First-principles data

At the DFT (PBEsol) level, a (010)-oriented surface of laurionite-type SrHOI (6.3 Å thick film) shows a calculated lowest direct band-gap energy E_dir of 3.292 eV.
At the DFT (r2SCAN) level, a (010)-oriented surface of monoclinic Cd₄S₃Te [#8] (4.2 Å thick film) shows a calculated lowest direct band-gap energy E_dir of 2.727 eV.
According to HSE06+D3(BJ), a freestanding sheet of orthorhombic MgSn₇O₈ [#38] (1L) has a calculated lowest direct band-gap energy E_dir of 3.540 eV.
At the HSE03 level, a (100)-oriented surface of tetragonal KNa₂VO₄ [#121] (5.7 Å thick film) shows a calculated lowest direct band-gap energy E_dir of 4.679 eV.
At the optB88-vdW level, a (100)-oriented surface of orthorhombic germanium selenide [#44] (11.3 Å thick film) shows a calculated lowest direct band-gap energy E_dir of 0.918 eV. In the lab, bulk GeSe (Pnma) shows a smallest direct gap of 1.15 eV (single crystal, room-temperature absorption).
At the optB88-vdW level, a (100)-oriented surface of tetragonal yttrium oxychloride (5.8 Å thick film) shows a calculated lowest direct band-gap energy E_dir of 4.016 eV.
At the DFT (PBEsol) level, a freestanding sheet of monoclinic InSbS [#8] (1L) shows a calculated lowest direct band-gap energy E_dir of 1.407 eV.
At the DFT (PBEsol) level, a (11-20)-oriented surface of rhombohedral Sr₂AuN [#160] (7.6 Å thick film) (remark: doubtful: the gap is so narrow that the bands may be crossed or inverted) shows a calculated lowest direct band-gap energy E_dir of 0.268 eV.